According to DFT (PBE), a (100) slab of MgZn<sub>2</sub>S<sub>2</sub>Se [I-4m2] (8.0 Å slab) has an average nearest-neighbor distance ⟨d<sub>NN</sub>⟩ of 2.354 Å, a film thickness (nucleus to nucleus) of 6.323 Å and a min. internuclear distance of 2.297 Å. According to HSE06@PBE, a (11-20) slab of sodium indium fluoride (NaInF<sub>4</sub>) [R-3m] (7.8 Å slab) has an EA of 3.68 eV. According to DFT (PBE), a (11-20) film of TaNbSi (about 8 Å thick, with C for the outermost Si) has an average nearest-neighbor distance ⟨d<sub>NN</sub>⟩ of 2.260 Å, a vertical distance between the top and bottom atoms of 6.522 Å and a first-neighbor distance from a substitutional site to the film's host atoms of 2.117 Å. At the HSE03 level, a (010) slab of tin dioxide [Pbca] (9.7 Å slab) shows a valence band maximum below the vacuum level of 9.20 eV. Experimentally, SnO2 (rutile, P42/mnm) has an ionisation energy of 8.5 eV. At the DFT (PBE) level, P substituting for S (P<sub>S</sub>) in shandite-type Ni<sub>3</sub>Sn<sub>2</sub>S<sub>2</sub> [R-3m] (P doping level: 25%) shows a D(E) averaged from about 0.4 eV below to about 0.4 eV above E<sub>F</sub> of 0.546 states/eV per atom. According to DFT (PBEsol), Ga substituting for Si (Ga<sub>Si</sub>) (site 4 of 5) in ordered Ge<sub>0.5</sub>Si<sub>2.5</sub>N<sub>4</sub> [Pm] (Ga doping level: 20%) (remark: doubtful) has a net μ<sub>spin</sub> per cell of 0.218 μB and a highest spin magnetic moment among all atomic sites of 0.075 μB. At the rev-vdW-DF2 level, a freestanding sheet of tin copper sulfide (SnCuS<sub>2</sub>) [P4mm] (3-layer-thick film) (remark: doubtful: the k-mesh, or the interpolation on it, may be too coarse) shows a D(E) averaged from about 0.2 eV below to about 0.2 eV above E<sub>F</sub> of 0.384 states/eV per atom. According to PET-OMAD-S (machine-learned potential), a neutral Cu interstitial in TaWSSe3 [P3m1] (24-atom cell, from the pure elements) (remark: doubtful: it includes the strain energy of another functional's geometry) has a formation energy E<sub>f</sub> of 0.75 eV. According to rev-vdW-DF2, Sb substituting for Se (site 2 of 3) in TaMoSe3Te [P3m1] (16.7% Sb) has a D(E) averaged from about 0.4 eV below to about 0.4 eV above E<sub>F</sub> of 0.392 states/eV per atom. At the revPBE+D3(BJ) level, a (110) slab of B1 indium nitride (8.2 Å slab) shows a D(E) averaged from about 0.2 eV below to about 0.2 eV above E<sub>F</sub> of 0.230 states/eV per atom. At the HSE06@PBE level, Rb<sub>2</sub>Al<sub>2</sub>As<sub>2</sub>O<sub>7</sub> [Imm2] shows a theoretical widest band gap in the vicinity of the Fermi level of 4.774 eV and a theoretical highest occupied to lowest unoccupied eigenvalue gap of 4.774 eV. According to DFT (PBE), a (100) slab of hafnium titanium nitride (HfTiN) [Pmn2<sub>1</sub>] (7.8 Å slab) (remark: doubtful: it includes the strain energy of another functional's geometry) has a specific surface energy of 2.43 J/m^2. According to PW91, a (110) slab of Mn-Pd-Li compound MnPd<sub>2</sub>Li [Fm-3m] (8.5 Å slab) (remark: doubtful) has a D(E) averaged from about 0.2 eV below to about 0.2 eV above E<sub>F</sub> of 0.393 states/eV per atom. According to DFT (PBE), the V(Mg)[0] defect (next to 1 Al, 1 Bi and 10 Mg) in hexagonal BiAlMg₁₄ [No. 187] (vs. pure elements, 32 atoms/cell) (remark: doubtful) has a formation energy E<sub>f</sub> of 0.67 eV. At the DFT (PBEsol) level, a neutral Mo-site vacancy (V<sub>Mo</sub>) (site 1 of 2) in ordered W<sub>0.5</sub>Mo<sub>0.5</sub>S<sub>1.5</sub>Te<sub>0.5</sub> [Imm2] (24-atom supercell) shows a net μ<sub>spin</sub> per cell of 0.000 μB and a highest spin magnetic moment among all atomic sites of 0.000 μB. At the GFN1-xTB (tight binding) level, Al3InGa2P3As3 [Cm] shows a V/N of 22.6 Å³ per atom. At the DFT (PBE) level, nickel aluminum oxide (Ni<sub>2</sub>AlO<sub>4</sub>) [I4<sub>1</sub>/amd] (remark: not the ground state) shows a lattice constant a of 5.711 Å and a unit-cell parameter c of 8.364 Å. At the DFT (PBE) level, the (11-20) surface of InScO3 [R3c] (8.2 Å film) shows an average nearest-neighbor distance ⟨d<sub>NN</sub>⟩ of 2.058 Å, a film thickness (nucleus to nucleus) of 7.403 Å and a min. internuclear distance of 1.916 Å. According to DFT (PBE), scandium aluminum indium nitride (Sc<sub>3</sub>AlIn<sub>2</sub>N<sub>6</sub>) [Cm] (remark: doubtful: it includes the strain energy of another functional's geometry) has an energy relative to the composition-weighted average of ScInN<sub>2</sub> and ScAlN<sub>2</sub> in their Cm forms of 33.09 meV/atom. At the DFT (PBEsol) level, a film, in (110) orientation, of zinc oxide (thickness ≈ 9 Å) shows a lattice constant a of 3.022 Å, a b of 4.274 Å, an average nearest-neighbor distance ⟨d<sub>NN</sub>⟩ of 2.046 Å and a vertical distance between the top and bottom atoms of 7.451 Å. At the PBE+D3 level, LuIn3 [Pm-3m] (remark: doubtful: it includes the strain energy of another functional's geometry) shows a ΔH<sub>f</sub> of -0.38 eV/atom. According to RPBE, yttrium scandium aluminum nitride (YScAl<sub>2</sub>N<sub>4</sub>) [I-4m2] (remark: doubtful: it includes the strain energy of another functional's geometry) has a ΔH<sub>f</sub> of -1.32 eV/atom. According to SevenNet-0 (machine-learned potential), a neutral Al vacancy in InGaAlSb3 [Imm2] (under +2% of biaxial strain in the (100) plane ({100} on the underlying tetragonal axes), 30-atom cell, from the pure elements) has a formation energy E<sub>f</sub> of 1.24 eV. At the DFT (PBE) level, the Cu-Al compound Cu<sub>3</sub>Al<sub>5</sub> [Pm] shows a D(E) averaged from about 0.4 eV below to about 0.4 eV above E<sub>F</sub> of 0.317 states/eV per atom.